Calculated properties

- NiAs-type AlAs: LDA atomic volume 17.7 Å^3/atom [experiment: AlAs (F-43m): volume = 22.67 Å³/atom (diffraction)]
- VNbO<sub>4</sub> in No. 65: PBE+rVV10L density of electronic states g(E) within roughly 0.2 eV on either side of the Fermi level 0.543 states/eV per atom, spin polarisation in the vicinity of the Fermi level 82.16 %, maximum local spin moment 1.491 μ_B
- SrAg<sub>2</sub>O<sub>2</sub> in No. 141: MACE-MPA-0 (machine-learned potential) E<sub>f</sub> -1.26 eV atom⁻¹
- GeSi3 in P3m1: GW (G₀W₀@PBE) computed minimum direct energy gap 1.289 eV
- In2Hf2O7 in C2/m, at 5 GPa: PBE lattice parameter along the a axis 6.826 angstrom, unit-cell parameter b 8.781 angstrom, cell parameter along the c axis 5.450 angstrom, density 7.184 g/cc, average distance from each atom to its closest neighbor 1.986 angstrom, Hf-site bond length averaged over the 4 nearest neighbours 1.966 angstrom
- hcp Cu in P63/mmc, +0.8% biaxial strain in the (0001) plane: PBEsol lattice parameter along the a axis 2.544 angstrom, cell parameter along the c axis 4.098 angstrom, density 9.186 g/cc, average distance from each atom to its closest neighbor 2.521 angstrom, d<sub>min</sub>(Cu–first shell) 2.521 angstrom, longest Cu–X distance (X = first-shell neighbor) 2.544 angstrom [experiment: unstrained Cu (fcc, Fm-3m): density = 8.93 g/cm³]
- PtNiS2 in Pmmm, -1.5% biaxial strain in the (001) plane: PBE atomic volume 17.3 Å^3/atom
- Cu2AsBr in P3m1: PBEsol density 5.952 g/cc, average distance from each atom to its closest neighbor 2.322 angstrom, lattice parameter along the a axis 3.544 angstrom, cell parameter along the c axis 7.233 angstrom, average distance from the Cu site to its first coordination shell 2.390 angstrom
- rocksalt InTe, +1% (001) biaxial strain: r²SCAN lowest zone-center optical phonon frequency (negative if imaginary) 69.17 1/cm
- ordered Hf<sub>0.5</sub>Ti<sub>0.5</sub>SSe, two-dimensional structure, +1.6% in-plane biaxial strain: revTPSS ionization energy 5.83 eV
- trigonal Te in P3121, at 8 GPa: PBE+D3(BJ) lattice parameter along the a axis 3.909 angstrom, cell parameter along the c axis 6.142 angstrom, density 7.822 g/cc, average distance from each atom to its closest neighbor 2.977 angstrom, d<sub>min</sub>(Te–first shell) 2.977 angstrom, longest Te–X distance (X = first-shell neighbor) 2.977 angstrom [experiment: Te (hexagonal, P3121) at ambient pressure: a = 4.45, c = 5.92 Å; Te (metallic, P3121) at ambient pressure: density = 6.25 g/cm³ (293 K)]
- SrZrPt<sub>2</sub>Bi<sub>2</sub> in No. 160, +2.25% (0001) biaxial strain: PET-MAD-S 1.6 (machine-learned potential) strain energy E<sub>s</sub> 11.21 meV per atom, ⟨σ<sub>∥</sub>⟩ (tension positive) 3.008 GPa
- NbW<sub>2</sub>Mo in No. 99: PBEsol C13 175.0 GPa, C33 473.3 GPa, C44 108.2 GPa, Drude ħω_p (rms average over x, y and z) 7.518 eV, intraband plasma frequency ω<sub>p</sub> (E ∥ ab) 7.548 eV, c-axis Drude plasma frequency 7.458 eV
- IrCoSi in No. 6: PBEsol net magnetic moment μ 0.09 μB/atom
- YGaN<sub>2</sub> in No. 141: PBEsol directionally averaged hole effective mass (harmonic mean) 0.529 m_0
- ordered Sc<sub>0.5</sub>Al<sub>0.5</sub>N in No. 123, +2% (001) biaxial strain: PBE lattice parameter along the a axis 3.124 angstrom, cell parameter along the c axis 4.293 angstrom, density 3.961 g/cc, average distance from each atom to its closest neighbor 2.147 angstrom, d<sub>min</sub>(Sc–first shell) 2.147 angstrom, longest Sc–X distance (X = first-shell neighbor) 2.209 angstrom